Calculated properties

Formula, Symmetry, System, Method, Remark, Result, experimental value
orthorhombic AsCaP3Pd2, Imm2, "+2.4% biaxial strain in the (001) plane, other dimensions held", PET-OMat-S (machine-learned potential), without LO-TO splitting, highest phonon wavenumber at q = 0 (without LO–TO splitting) 414 1/cm, -
tetragonal Mg5SSe4, I4/mmm, -0.75% biaxial strain in the (001) plane, r2SCAN, -, calculated Eg^dir 2.859 eV, -
tetragonal CaCdGa3, I-4m2, -, HSE06, -, lowest zone-centre optic mode frequency (negative when imaginary) 61.08 1/cm, -
tetragonal BaRh2Sb2, I4/mmm, -, r2SCAN, -, density of electronic states g(E) within roughly 0.2 eV on either side of the Fermi level 0.817 states/eV per atom, -
monoclinic O8P2SrTa, C2/m, -1% biaxial strain in the (001) plane, PBEsol, -, lowest zone-centre optic mode frequency (negative when imaginary) 19.00 1/cm, -
tetragonal CaGePt2Si, I4mm, -, r2SCAN, -, ρ0 × λ (∥ c) 15.19 10⁻¹⁶ Ω m², -
cubic AgAuBaCa, F-43m, -, PET-OMat-S (machine-learned potential), -, Hill shear modulus 7.33 GPa; polycrystalline Young's modulus (Hill) 20.50 GPa; C11 52.15 GPa; C12 24.19 GPa; C44 4.61 GPa; ν (Hill average) 0.398, -
Mg4CuAg3Sb4, P-43m, -, PET-OMAD-S (machine-learned potential), -, volume 22 Å³/atom, -
cubic NiSi2, Fm-3m, +3.6% biaxial strain in the (111) plane, PBEsol, -, volume 14 Å³/atom, unstrained NiSi2 (Fm-3m): volume 13.17 Å³/atom (diffraction)
monoclinic C2CrN4Nb4V, Cm, +1.5% biaxial strain in the (100) plane, r2SCAN, -, lowest zone-centre optic mode frequency (negative when imaginary) 168.2 1/cm, -
tetragonal Al2Co3Hf, P4/mmm, -, HSE06, -, calculated band gap 0.0 eV, -
LaYCuZn, P4mm, -, WC, -, E_f -0.2 eV/atom, -
hexagonal CuSbSr, P-6m2, -, TM, -, calculated band gap 0.0 eV, -
orthorhombic AlBaGaPo4, I222, -, r2SCAN, -, me* 0.25 mₑ, -
orthorhombic Al4As3Bi2In, Imm2, -, HSE06, -, calculated band gap 0.8 eV, -
rhombohedral Ge2SiSn, R3m, -, PBEsol, -, volume 25 Å³/atom, -
cubic double perovskite MnO6Sr2Te, -, -, PET-OMat-S (machine-learned potential), not the ground state; without LO-TO splitting, highest phonon wavenumber at q = 0 (without LO–TO splitting) 677 1/cm, -
hexagonal Al2Hf6Pt, P-62m, -1% biaxial strain in the (11-20) plane, HISS, -, calculated band gap 0.0 eV, -
zinc-blende CdTe, F-43m, +1% biaxial strain in the (111) plane, PBEsol on HSE06 bands with spin–orbit coupling, -, "isotropically averaged electron mobility μe at room temperature 1184 cm²/Vs; average electron mobility in the strained plane at room temperature 1189 cm²/Vs; cross-plane electron mobility (normal to the strained plane, 300 K) 1174 cm²/Vs; directionally averaged hole mobility at room temperature 101.7 cm²/Vs; average hole mobility in the strained plane at room temperature 75.18 cm²/Vs; hole mobility μh normal to the plane of strain at room temperature 154.8 cm²/Vs", "unstrained CdTe (F-43m): hole mobility 100 cm²/(V s) (295 K); unstrained CdTe (zinc blende, F-43m): electron mobility 1000 cm²/(V s) (approximate)"
tetragonal TiZn3Zr2, P4/mmm, -, HISS, without LO-TO splitting, highest phonon wavenumber at q = 0 (without LO–TO splitting) 243 1/cm, -
hexagonal NiPSr, P-6m2, on the lattice of SrPtP, PBEsol, -, density of electronic states g(E) within roughly 0.2 eV on either side of the Fermi level 0.768 states/eV per atom; Fermi velocity averaged over the Fermi surface 3.696 10⁵ m/s, -
Zr4CuGa, I422, -, optB88-vdW, -, density of electronic states g(E) within roughly 0.4 eV on either side of the Fermi level 1.085 states/eV per atom, -
Na2YSbTe4, P2/m, -, LDA, -, mh* (harmonic average over directions) 0.306 mₑ, -
cubic Nb3Zn, Pm-3m, -, SCAN, -, density of electronic states g(E) within roughly 0.2 eV on either side of the Fermi level 1.275 states/eV per atom, -